Calculations on a (0001) slab of hexagonal AcAt3 (space group #176) (film 12.3 angstroms in thickness) with HSE yield a VBM depth below vacuum of 6.10 eV.
Calculations on tetragonal TiTaNbRu3 (space group #99) with GGA-PBEsol yield an average DOS within approximately ±0.4 eV of the Fermi level of 0.760 states/eV per atom.
Calculations on a (10-10) slab of rhombohedral SrAu6Si (space group #166) (film 9.7 angstroms in thickness) with MACE-MPA-0 (machine-learned potential) yield a surface formation energy of 0.46 J/m².
Calculations on Cl_O (next to 2 Ge and 1 Ti) in orthorhombic TiGeO4 (space group #26) (1 out of 16) with GGA-PBEsol yield an average bond length at the dopant site (3 nearest neighbors) of 2.570 Å and a relative change in mean atomic volume of 13.92 %.
With HSE, we obtain for S_Hg^{×} (next to 2 Cl) in monoclinic K2Hg2SO3Cl4 (space group #11) (supercell size: 24 atoms) an average outward displacement of the defect's nearest neighbors of -0.004 Å and a maximum atomic displacement in the host lattice of 0.365 Å.
With HSE, we obtain for V_Zn^{×} in monoclinic ZnInGeN3 (space group #4) (36-atom supercell, referenced to the pure elements) (remark: doubtful: it includes the strain energy of another functional's geometry) a formation enthalpy of 5.16 eV.
Calculations on a (0 1 0) slab of monoclinic MgCdSSe (space group #8) (film 6.3 angstroms in thickness) with r2SCAN+D4 yield a conduction band minimum below the vacuum level of 3.42 eV.
With GGA-PBEsol, we obtain for tetragonal CuTiGe (space group #139) a lowest ω_opt(Γ) (< 0 if imaginary) of 122.6 cm⁻¹.
Calculations on tetragonal V2MoWO10 (space group #81) with r²SCAN (remark: doubtful: it includes the strain energy of another functional's geometry) yield a ΔE_mix vs. P4/n VMoO5 and P4/n VWO5 of 3.125 meV atom⁻¹.
Calculations on orthorhombic Ti5Re2Mo (space group #25) with r²SCAN yield an atomic volume of 15.9 Å³/atom.
Calculations on Cd substituting for Ti in Ti4O5 (space group I4/m) (6.25% Cd) with GGA-PBEsol yield an average DOS within approximately ±0.4 eV of the Fermi level of 0.406 states/eV per atom.
With evGW@r2SCAN, we obtain for double perovskite Ba2ScSbO6 a computed widest band gap in the vicinity of the Fermi level of 6.459 eV and a computed energy separation between the highest filled and lowest empty states of 6.459 eV. When it is measured, the band gap is 4.2 eV (powder, diffuse reflectance).
Calculations on a (10-10) slab of rhombohedral BaPdAg2Ga4 (space group #166) (film 5.1 angstroms in thickness) with HSE (remark: doubtful: it includes the strain energy of another functional's geometry) yield a surface formation energy of 0.70 J/m².
With r²SCAN, we obtain for a (1 0 0) slab of tetragonal gallium monoarsenide (space group #136) (film 17.3 angstroms in thickness) a conduction band minimum below the vacuum level of 3.97 eV. Measurements on GaAs (F-43m) find an electron affinity of 4 eV (single crystal, (100) face, photoemission yield spectroscopy).
With HSE, we obtain for a neutral O vacancy (site 2 of 4) in VTaO4 (space group C2/m) (36-atom cell) a computed widest band gap in the vicinity of the Fermi level of 0.794 eV, a computed energy separation between the highest filled and lowest empty states of 0.794 eV, a net magnetic moment of the simulation cell (spin only) of 14 Bohr magnetons and a largest atomic spin magnetic moment of 2.073 Bohr magnetons.
Calculations on orthorhombic LaAuIn (space group #62) with AM05 (remark: doubtful: it includes the strain energy of another functional's geometry) yield a formation energy from the elements of -0.69 eV atom⁻¹.
Calculations on a (0 1 0) slab of orthorhombic MnBiS2Cl (space group #62) (film 7.7 angstroms in thickness) with r²SCAN (remark: not the ground state) yield a conduction band minimum below the vacuum level of 3.82 eV.
With r²SCAN, we obtain for tetragonal TiPd9Te2 (space group #123) a unit-cell parameter a of 3.967 Å and a c of 12.38 Å.
Calculations on Si_i^{×} in orthorhombic Ge2Si3 (space group #74) (Ge-rich case, periodic cell with 50 atoms) with DFT-LDA (remark: doubtful: it includes the strain energy of another functional's geometry) yield a formation enthalpy of 3.30 eV.
With r2SCAN+SOC, we obtain for tetragonal HfZr2Ti2N5 (space group #107) an average DOS within approximately ±0.4 eV of the Fermi level of 0.399 states/eV per atom.
With rev-vdW-DF2, we obtain for CoPd2Se4 (space group C2/m) (remark: doubtful: it includes the strain energy of another functional's geometry) a formation energy from the elements of -0.27 eV atom⁻¹.
Calculations on Hf3Zr2N4 (space group C2/m) with PET-OMAD-S (machine-learned potential) yield a B0 of 211 GPa.
Calculations on the (100) surface of CaRhSi (space group P4/nmm) (10.2 Å film) with r²SCAN yield an electron work function of 3.36 eV.
With SCAN+rVV10, we obtain for a sheet of SnTe2 (space group R-3m) (2 layers) an electron work function of 4.97 eV.
With HSE, we obtain for a (1 1 0) slab of orthorhombic CoVO4 (space group #63) (film 13.5 angstroms in thickness) a magnetization M of 0.11 μ_B/atom.
With HSE12s, we obtain for a (0 0 1) slab of cubic CaSnF6 (space group #225) (film 12.7 angstroms in thickness) a VBM depth below vacuum of 11.46 eV.
With HSE12, we obtain for a (1 1 0) slab of tetragonal La5AgIn4 (space group #123) (film 10.4 angstroms in thickness) (remark: doubtful: it includes the strain energy of another functional's geometry) a surface formation energy of 0.78 J/m².
With r²SCAN, we obtain for the (11-20) surface of Zr2TaSiC4 (space group P3m1) (8.5 Å film) an average DOS within approximately ±0.2 eV of the Fermi level of 0.257 states/eV per atom.
With BEEF-vdW, we obtain for Li_Co in CsCl-type cobalt monoaluminide (1 out of 16) an average DOS within approximately ±0.4 eV of the Fermi level of 0.475 states/eV per atom.
Calculations on V_S^{×} (site 1 of 3) in orthorhombic CdZnSSe (space group #25) (supercell size: 24 atoms) with HISS yield a computed widest band gap in the vicinity of the Fermi level of 2.279 eV and a computed energy separation between the highest filled and lowest empty states of 2.279 eV. When Cd0.5Zn0.5S0.5Se0.5 (wurtzite, P63mc) is measured, the band gap is 2.43 eV (film, 300 K, optical transmission).
With GGA-PBEsol, we obtain for Li_i^{×} in tetragonal Ba3Sc2O7 (space group #139) (60-atom supercell, referenced to the pure elements) (remark: doubtful: a missing or small moment may come from starting with too little spin, or none) a formation enthalpy of -2.27 eV.
Calculations on O_N in hexagonal Ti4N2AsSb (space group #187) (1 out of 8) with GGA-PBEsol yield a substitutional energy of -1.06 eV.